{"compound": "Al3Ni2Ru", "space_group": "P-3m1, trigonal", "method": "HISS", "density of states within about 0.2 eV of the Fermi level [states/eV per atom]": 0.325}
{"compound": "BrI", "space_group": "Cmcm, orthorhombic", "method": "LDA", "hole mass (harmonic mean over directions) [m_e]": 1.622}
{"compound": "MnB2", "space_group": "P6/mmm, hexagonal", "method": "GW (G0W0 from PBE)", "remark": "not the ground state", "density of states within about 0.2 eV of the Fermi level [states/eV per atom]": 0.347, "spin polarisation near the Fermi level [%]": -8.03}
{"compound": "Mo3Cr3Ge2", "space_group": "R32", "method": "PET-OMat-S (machine-learned potential)", "bulk modulus [GPa]": 237}
{"compound": "Nb2Hf2CN", "space_group": "P3m1, trigonal", "method": "vdW-DF-C09", "density of states within about 0.2 eV of the Fermi level [states/eV per atom]": 0.659}
{"compound": "MoNb2O8", "space_group": "Cmm2, orthorhombic", "system": "external pressure of 2.5 GPa", "method": "PBEsol", "hole mass (harmonic mean over directions) [m_e]": 2.271}
{"compound": "1T-Nb2CS2", "space_group": "P-3m1", "system": "at 1 GPa", "method": "HSE06+D3(BJ)", "theoretical band gap [eV]": 0.00, "measured": "Nb2CS2 (MXene) at ambient pressure: band gap = 0 eV (a metal, no gap)"}
{"compound": "HfTi5Sn4", "space_group": "P4/m", "system": "+1.5% biaxial strain in the (001) plane, other dimensions held", "method": "revTPSS", "density of states within about 0.2 eV of the Fermi level [states/eV per atom]": 0.941}
{"compound": "Pd2RhFe", "space_group": "P4/mmm, tetragonal", "system": "keeping the FeRhNi2 lattice", "method": "r2SCAN", "net moment [μB per atom]": 1.14}
{"compound": "PbGe2Si5", "space_group": "Pmm2, orthorhombic", "system": "external pressure of 2 GPa", "method": "PBEsol", "reflectance at 589 nm [%]": 47.12, "refractive index at 589 nm": 5.081, "refractive index at 193 nm": 0.738, "extinction coefficient at 193 nm": 2.532}
{"compound": "Cd2Zn3SSe4", "space_group": "R3m", "method": "Stillinger-Weber (force field)", "elastic constant C44 [GPa]": 27.67, "Poisson's ratio (Hill average)": 0.283, "longitudinal speed of sound in a polycrystal [km/s]": 4.503, "transverse speed of sound in a polycrystal [km/s]": 2.476, "elastic Debye temperature [K]": 284.4}
{"compound": "Sb4Te3", "space_group": "R-3m, rhombohedral", "system": "-0.75% isotropic strain within the (0001) plane", "method": "SevenNet-l3i5+D3(BJ) (machine-learned potential)", "volume [Å³ per atom]": 30.9, "measured": "unstrained Sb4Te3 (R-3m): volume = 31.50 Å³/atom (293 K, diffraction)"}
{"compound": "AlV5C2", "space_group": "Immm, orthorhombic", "method": "r2SCAN", "theoretical band gap [eV]": 0.00}
{"compound": "In6AuNiCoPd", "space_group": "Pm, monoclinic", "system": "-3% isotropic strain within the (001) plane", "method": "LDA", "density of states within about 0.2 eV of the Fermi level [states/eV per atom]": 0.374}
{"compound": "Rb2WClI2Br3", "space_group": "Fmm2", "system": "+0.5% uniaxial strain along [100]", "method": "r²SCAN+SOC", "density of states within about 0.2 eV of the Fermi level [states/eV per atom]": 0.945}
{"compound": "CrRb2Cl2Br2", "space_group": "I4/mmm, tetragonal", "method": "PBEsol", "theoretical band gap [eV]": 0.00}
{"compound": "MnGeSe4", "space_group": "P2/m", "system": "spins alternating (001) planes", "method": "HSE06", "largest spin moment on one atom [μB]": 3.561}
{"compound": "CsCl-type ZnLu", "system": "-1.6% isotropic strain within the (001) plane", "method": "PBEsol", "volume [Å³ per atom]": 20.0, "measured": "unstrained ZnLu (Pm-3m): volume = 21.27 Å³/atom (diffraction)"}
{"compound": "Y2Zn17", "space_group": "R-3m", "system": "+1.2% biaxial strain in the (0001) plane", "method": "BEEF-vdW", "reflectance at 589 nm [%]": 72.08, "refractive index at 589 nm": 3.314, "extinction coefficient at 589 nm": 5.373, "refractive index at 193 nm": 0.298, "extinction coefficient at 193 nm": 1.962}
{"compound": "C2H5Cl", "space_group": "P21/c", "system": "at 2 GPa", "method": "LDA", "volume [Å³ per atom]": 7.9, "measured": "C2H5Cl (P21/c) at ambient pressure: volume = 11.05 Å³/atom (120 K, diffraction)"}
{"compound": "W2TiMoTe8", "space_group": "P3m1", "method": "vdW-DF-cx", "density of states within about 0.4 eV of the Fermi level [states/eV per atom]": 0.245}
{"compound": "Pd2CoTi2Si4", "space_group": "P-3m1, trigonal", "system": "keeping the Ti2CoNi2Si4 lattice", "method": "MACE-MPA-0 (machine-learned potential)", "elastic constant C11 [GPa]": 283.2, "elastic constant C12 [GPa]": 212.3, "elastic constant C13 [GPa]": 236.6, "elastic constant C33 [GPa]": 286.2, "elastic constant C44 [GPa]": -79.38}
{"compound": "GaInLi2Y4", "space_group": "R-3m, rhombohedral", "method": "LDA", "density of states within about 0.2 eV of the Fermi level [states/eV per atom]": 0.814}
{"compound": "AgYSe2", "space_group": "C2/m, monoclinic", "method": "TASK", "hole mass (harmonic mean over directions) [m_e]": 0.711}
{"compound": "Hf4SnS10", "space_group": "C2/m", "method": "BEEF-vdW", "remark": "doubtful: it includes the strain energy of another functional's geometry", "energy of formation [eV per atom]": -1.37}
{"compound": "SnPTe3", "space_group": "P-1, triclinic", "method": "BEEF-vdW", "remark": "doubtful: it includes the strain energy of another functional's geometry", "energy of formation [eV per atom]": 0.04}
{"compound": "ScSrS2", "space_group": "Imma, orthorhombic", "system": "ordered variant in P-1", "method": "r2SCAN", "volume [Å³ per atom]": 22.1}
{"compound": "Mn3NP", "space_group": "Cmcm, orthorhombic", "method": "r2SCAN", "net moment [μB per atom]": 1.66}
{"compound": "Al2CuAgS4", "space_group": "I-42m, tetragonal", "system": "+1.5% isotropic strain within the (001) plane", "method": "SCAN", "mean electron mass [electron masses]": 0.24}
{"compound": "La2Ba2O5", "space_group": "P2_1/c, monoclinic", "system": "+1.5% isotropic strain within the (001) plane", "method": "evGW0@r²SCAN", "theoretical band gap [eV]": 5.81}
{"compound": "Sc2CI2", "space_group": "R-3m, rhombohedral", "system": "initial space group C2/m", "method": "HSEsol", "theoretical smallest direct gap [eV]": 1.859}
{"compound": "Zn3Cu2MgO6", "space_group": "P31m, trigonal", "method": "r2SCAN", "bulk modulus [GPa]": 143}